Calculated properties

compound & symmetry & system & experiment & functional & remark & volume [Å³ per atom] \\
\hline
ZrPtGe & P63mc & - & ZrPtGe (Pnma): volume = 16.91 Å³/atom (295 K, diffraction) & HSE06 & - & 17.8 \\
Fe3Ge & Fm-3m, No. 225 & -2.4% strain applied along the [111] axis & unstrained Fe3Ge (P63/mmc): volume = 12.21 Å³/atom (diffraction) & HSE06 & - & 12.7 \\
GaAl6P4As3 & R3m, No. 160 & ε_biax = +2% in the (11-20) plane & - & GFN1-xTB (tight binding) & - & 22.2 \\
K4InBr5 & I4/m, No. 87 & - & - & r2SCAN & - & 36.2 \\
2H-Au & - & +1% strain applied along the [11-20] axis & unstrained Au (P63/mmc): volume = 17.77 Å³/atom (diffraction) & HSE06 & - & 17.7 \\
MnGa4 & Pnnm, No. 58 & - & - & SevenNet-0 (machine-learned potential) & not the ground state & 17.6 \\
HfNbMo & Imma, No. 74 & - & - & r2SCAN & - & 18.8 \\
MgCdHg3S5 & R3m, No. 160 & - & - & PBEsol & - & 24.6 \\
MgSc2In & Cmcm, No. 63 & - & - & optB88-vdW & - & 22.1 \\
SrZnC2O6 & R-3, No. 148 & ε_biax = +0.75% in the (10-10) plane & - & r2SCAN & - & 11.7 \\
Cu2HgSnSe2Te2 & Fmm2, No. 42 & +0.5% strain applied along the [010] axis & - & r2SCAN & - & 27.5 \\
VZn2Ga & P4/mmm, No. 123 & - & - & vdW-DF2 & - & 15.4 \\
Ba3Sr3As4P2 & P-62m, No. 189 & - & - & HISS & - & 32.5 \\
Al2S2Se & I41md, No. 109 & - & - & PBEsol & - & 24.0 \\
CsNaCdTe2 & I-4m2, No. 119 & - & - & PBEsol & - & 35.0 \\
Au2S & Pn-3m, No. 224 & - & volume = 21.09 Å³/atom (diffraction) & r2SCAN & - & 24.5 \\